Calculated properties

Measurements on BaGd2ZnO5 (Pnma) find a volume of 14.34 Å³/atom (diffraction). We ran GGA-PBEsol on BaGd₂ZnO₅ (barium gadolinium zinc oxide) (#62) and found that its average volume per atom is 14 Å³/atom.

When FeSi2 (Cmce) is measured, the volume is 12.54 Å³/atom (diffraction). We ran rVV10 on FeSi2 (Cmce) and found that its average volume per atom is 13 Å³/atom.

Experimentally, LaN (Fm-3m) has a volume of 18.30 Å³/atom (diffraction). When rock salt lanthanum mononitride (#225) is calculated with LDA, the average volume per atom is 18 Å³/atom.

We ran r²SCAN+D3 on Sc₅Si₃ (scandium silicide) (#193) and found that its average volume per atom is 19 Å³/atom.

Experimentally, Bi6Cu3S10I (Pnma) has a volume of 23.98 Å³/atom (296 K, diffraction). When Bi₆Cu₃S₁₀I (#62) is calculated with BLYP (remark: it relaxed far from the starting structure), the average volume per atom is 28 Å³/atom.

As measured, RbI (Fm-3m) has a volume of 49.21 Å³/atom (diffraction). When rock-salt RbI (Fm-3m) is calculated with PET-OMat (a learned potential that was trained on PBE), at its own relaxed structure and not DFT's, the average volume per atom is 53 Å³/atom.

We ran r²SCAN+D4 on intermetallic La₃Ni (#62) and found that its average volume per atom is 30 Å³/atom.

When Cd3As2 (I41/acd) is measured, the volume is 25.36 Å³/atom (100 K, diffraction). We ran r²SCAN on tricadmium diarsenide (#142) and found that its average volume per atom is 26 Å³/atom.

As measured, Cr2SiO4 (Fddd) has a volume of 10.89 Å³/atom (diffraction). We ran r²SCANh on chromous orthosilicate (#70) and found that its average volume per atom is 11 Å³/atom.

When B20 cobalt monosilicide is calculated with BLYP, the average volume per atom is 11 Å³/atom.

As measured, LiBa4Ga5Se12 (P-421c) has a volume of 27.35 Å³/atom (93 K, diffraction). We ran optB88-vdW on LiBa₄Ga₅Se₁₂ (lithium barium gallium selenide) (#114) and found that its average volume per atom is 28 Å³/atom.

When CdI2-type titanium(II) chloride is calculated with SCAN, the average volume per atom is 23 Å³/atom.

Experiment gives Rb2AgVS4 (Fddd) a volume of 28.16 Å³/atom (diffraction). We ran LAK on Rb₂AgVS₄ (rubidium silver vanadium sulfide) (#70) and found that its average volume per atom is 29 Å³/atom.

As measured, P2Se5 (P21/c) has a volume of 26.97 Å³/atom (295 K, diffraction). We ran PBE+D3 on diphosphorus pentaselenide (#14) and found that its average volume per atom is 25 Å³/atom.

When LiMnPO4 (Pnma) is measured, the volume is 10.81 Å³/atom (diffraction). We ran HSE06+D3 on lithium manganese(II) phosphate (#62) (remark: D3 may have made this false) and found that its average volume per atom is 11 Å³/atom.

When full-Heusler Ru₂VGe is calculated with HSE06+D3, the average volume per atom is 13 Å³/atom.

When B6P (R-3m) is calculated with r²SCANh, the average volume per atom is 9 Å³/atom.

In the lab, Ba2GdNbO6 (I4/m) shows a volume of 15.33 Å³/atom (diffraction). We ran PBE0 on barium gadolinium niobate double perovskite (#87) and found that its average volume per atom is 15 Å³/atom.

As measured, BeO (P63mc) has a volume of 6.90 Å³/atom (diffraction). We ran revPBE on wurtzite beryllium monoxide and found that its average volume per atom is 7 Å³/atom.

As measured, ScPO4 (I41/amd) has a volume of 10.43 Å³/atom (diffraction). When xenotime-type scandium(III) phosphate is calculated with r²SCANh, the average volume per atom is 10 Å³/atom.

Experimentally, Os2Si3 (Pbcn) has a volume of 13.74 Å³/atom (diffraction). We ran r²SCAN on osmium sesquisilicide (#60) and found that its average volume per atom is 14 Å³/atom.

In experiments on ErSi (Cmcm), the volume is 20.49 Å³/atom (diffraction). We ran PET-OMat (a learned potential that was trained on PBE), at its own relaxed structure and not DFT's on ErSi (Cmcm) and found that its average volume per atom is 21 Å³/atom.

Experimentally, Sr2YbNbO6 (P21/c) has a volume of 13.83 Å³/atom (295 K, diffraction). When Sr2YbNbO6 (P21/c) is calculated with BLYP, the average volume per atom is 15 Å³/atom.

We ran HSE on sodium indate (#166) and found that its average volume per atom is 12 Å³/atom.